According to CAM-B3LYP, LaAs2O4Br (P4/mmm, No. 123) has an atomic volume of 15.8 A^3/atom.
According to r2SCAN, Cs2LiInF6 (P-3m1, No. 164) has an atomic volume of 18.4 A^3/atom.
According to r2SCAN, ZrNbMoN3 (P6322) has an atomic volume of 11.0 A^3/atom.
At the PET-OMAD-S (machine-learned potential) level, Nb2VRh (P4/mmm, No. 123) (+1.5% biaxial strain in the (001) plane) shows an atomic volume of 15.7 A^3/atom.
According to PET-OMat-S (machine-learned potential), CuS (P63mc, No. 186) (-2.4% biaxial strain in the (0001) plane) has an atomic volume of 17.3 A^3/atom. Experimentally, unstrained CuS (P63/mmc) has a volume of 17.04 Å³/atom (diffraction).
At the HSE06 level, Ag3Tl2BiO6 (C2/m, No. 12) (+0.8% biaxial strain in the (100) plane) shows an atomic volume of 17.0 A^3/atom.
According to PBEsol, BeCN2 (I-4m2, No. 119) has an atomic volume of 9.4 A^3/atom.
At the BEEF-vdW level, Pd2AuCu3 (P4/mmm, No. 123) shows an atomic volume of 14.5 A^3/atom.
At the LAK level, Ti6GaO (R-3, No. 148) shows an atomic volume of 15.6 A^3/atom.
According to HSE06, Ca2PtGaO6 (R-3, No. 148) (at 8 GPa) has an atomic volume of 10.8 A^3/atom.
At the r²SCAN+SOC level, MoPt (P-6m2, No. 187) shows an atomic volume of 15.2 A^3/atom.
According to PBEsol, Nb3CuN (Pm-3m, No. 221) has an atomic volume of 14.5 A^3/atom.
At the LDA level, CaMgS2 (R-3m, No. 166) shows an atomic volume of 19.2 A^3/atom.
According to r²SCAN+rVV10, SnHgSe2 (R3m, No. 160) has an atomic volume of 29.9 A^3/atom.
At the revPBE0 level, Mg2SeTe (P3m1, No. 156) (at 4.5 GPa) shows an atomic volume of 27.6 A^3/atom.
According to HSE06, rutile GeO2 (P42/mnm, No. 136) has an atomic volume of 9.3 A^3/atom. In the lab, it shows a volume of 9.22 Å³/atom (diffraction).
At the HISS+SOC level, NiCuTe (F-43m, No. 216) (-3% biaxial strain in the (001) plane) shows an atomic volume of 16.1 A^3/atom.
At the PET-OMat-S (machine-learned potential) level, SiGeN2O (P1) (-0.75% biaxial strain in the (001) plane) shows an atomic volume of 12.4 A^3/atom.
According to MACE-MPA-0+D3(BJ) (machine-learned potential), scheelite LuNbO4 (I41/a, No. 88) has an atomic volume of 11.9 A^3/atom.
At the PBEsol level, Y2ZnIn (P4/mmm) (-1.2% uniaxial strain along [001]) shows an atomic volume of 23.5 A^3/atom.
At the r2SCAN level, BaMgTl3 (I-4m2, No. 119) shows an atomic volume of 31.3 A^3/atom.
According to AM05, Be4IrIn (F-43m) has an atomic volume of 10.5 A^3/atom.
At the HSE06 level, ZrRuRhZn (Pmmm, No. 47) shows an atomic volume of 15.1 A^3/atom.
At the PET-MAD-S 1.6 (machine-learned potential) level, NH4At (Imm2) shows an atomic volume of 17.9 A^3/atom.
According to PET-MAD-S 1.6+D3(BJ) (machine-learned potential), Al2PSb (R3m, No. 160) (at 1 GPa) has an atomic volume of 24.1 A^3/atom.
At the MS-PBEl level, Rh2CuAl2 (P3m1, No. 156) shows an atomic volume of 14.9 A^3/atom.
At the HSEsol level, RbCrF6 (R-3, No. 148) (-1.2% biaxial strain in the (0001) plane) shows an atomic volume of 15.2 A^3/atom.
According to PET-OMAD-S (machine-learned potential), MgZn2SeTe2 (P3m1, No. 156) (+1.2% uniaxial strain along [0001]) has an atomic volume of 27.8 A^3/atom.
At the PBEsol level, Pb2O3 (P21/c) (at 4 GPa) shows an atomic volume of 14.8 A^3/atom. As measured, Pb2O3 (P21/c) at ambient pressure has a volume of 15.28 Å³/atom (diffraction).
At the PBEsol+D3 level, CO2 (P42/mnm) (at 6 GPa) shows an atomic volume of 10.5 A^3/atom. As measured, CO2 (Pa-3) at ambient pressure has a volume of 14.82 Å³/atom (150 K, diffraction).
According to HISS, BaAg2SnS4 (I222, No. 23) has an atomic volume of 25.3 A^3/atom. When BaAg2SnS4 (I222) is measured, the volume is 24.78 Å³/atom (diffraction).
According to r2SCAN, Ir4Bi4Se3S (R3) has an atomic volume of 20.9 A^3/atom.